First-principles data

compound  space group  system  functional  average volume per atom [Å^3/atom]  experiment
PtNiGeSi  No. 31  -1.6% [001] uniaxial strain  DFT (PBEsol)  14.0  -
beta-Sn-type indium(III) antimonide  -  -  r2SCAN meta-GGA  27.6  InSb (F-43m): volume 34.12 Å³/atom (diffraction)
Sn4CuAu3  No. 164  +2% equibiaxial strain in (0001)  rSCAN  22.4  -
baddeleyite-type hafnium dioxide  -  at a pressure of 2.5 GPa  PET-MAD-S 1.6 (machine-learned potential)  11.4  HfO2 (P21/c) at ambient pressure: volume 11.53 Å³/atom (diffraction)
copper(II) oxide  No. 131  +2% [110] uniaxial strain  AM05  10.8  unstrained CuO (C2/c): volume 10.13 Å³/atom (diffraction)
AuAg2Sn  No. 38  -  DFT (PBE)  19.5  -
TiPdSi2  No. 26  -2.4% [001] uniaxial strain  DFT (PBEsol)  14.3  -
TaVO5  I4mm  -  PW91  17.3  TaVO5 (Pnma): volume 16.19 Å³/atom (diffraction)
PdFe  R-3m  -  DFT (PBE)  13.9  -
SnGe3S4  No. 12  -2% equibiaxial strain in (001)  r2SCAN meta-GGA  20.6  -
zinc-blende cadmium(II) selenide  -  -  TPSS  29.8  CdSe (P63mc): volume 28.05 Å³/atom (diffraction)
Mg2SnSiN4  No. 5  +1.2% equibiaxial strain in (001)  DFT (PBE)  12.6  -